Calculated properties

At the HSE06 level, an atomically thin sheet of ordered GaSe<sub>0.5</sub>S<sub>0.5</sub> (P3m1) (thickness of 4 layers) shows a theoretical min. direct gap of 2.308 eV.

According to PBE, the (100) surface of BiSi2NbO8 (I-4m2) (6.9 Å film) has a theoretical min. direct gap of 2.142 eV.

At the HSE06@PBE level, a sheet of Hf2ZrS6 (P-31m) (4 layers) shows a theoretical min. direct gap of 2.542 eV.

Experimentally, bulk Mg3P2 (Ia-3) has a band gap of 1.6 eV (approximate value). At the HSE06 level, the (11-20) surface of Mg3P2 (P-3m1) (12.4 Å film) shows a theoretical min. direct gap of 1.621 eV.

According to HSEsol, the In<sub>2</sub>AlP<sub>2</sub>As(11-20) surface (P3m1) (8.3 Å thin film) has a theoretical min. direct gap of 2.067 eV.

As measured, bulk LiGaS2 (orthorhombic Pna21) has a band gap of 4.15 eV (single crystal, optical absorption). At the PBE0@PBE level, the beta-NaFeO2-type LiGaS<sub>2</sub>(010) surface (3.9 Å thin film) shows a theoretical min. direct gap of 5.072 eV.

When bulk Bi2Te2Se (kawazulite, rhombohedral tetradymite-type, R-3m) is measured, the band gap is 0.3 eV (single crystal, 295 K, infrared reflectance with Kramers-Kronig analysis). According to PBE0@PBE, an atomically thin sheet of Bi<sub>2</sub>Te<sub>2</sub>Se (R-3m) (thickness of 2 layers) has a theoretical min. direct gap of 1.277 eV.

In experiments on bulk CdSnP2 (chalcopyrite, I-42d), the band gap is 1.17 eV. According to PBE+D3(BJ), the (11-20) surface of CdSnP2 (R3m) (8.5 Å film) has a theoretical min. direct gap of 0.567 eV.

At the HSE06@PBE level, Ge<sub>4</sub>NF<sub>4</sub>Cl (Cm) shows a theoretical min. direct gap of 3.559 eV.

According to LDA, strontium titanium tin oxide (Sr<sub>2</sub>TiSnO<sub>6</sub>) (I4/m) has a theoretical min. direct gap of 3.029 eV.

At the HSE06@PBE level, ordered In<sub>0.5</sub>Ga<sub>0.5</sub>Se (Pm) shows a theoretical min. direct gap of 1.127 eV.

According to r2SCAN, Na3As-type Rb3As (P63/mmc) has a theoretical min. direct gap of 0.338 eV.

According to HSEsol, the (010) surface of GeSiN2O (Cm) (8.9 Å film) has a theoretical min. direct gap of 3.453 eV.

According to HSE06@PBE, a (0001) slab of gallium aluminum oxide (GaAlO<sub>3</sub>) (~9 Å thick, outermost Ga replaced by Bi) has a theoretical min. direct gap of 4.757 eV.

At the HSE03 level, ordered In<sub>0.5</sub>Ga<sub>0.5</sub>Te (P6<sub>3</sub>mc) shows a theoretical min. direct gap of 0.768 eV.

At the PBE level, the (100) face of calcium antimonide (Ca<sub>2</sub>Sb) (I4/mmm) (4.7 Å thin film) shows a theoretical min. direct gap of 0.469 eV.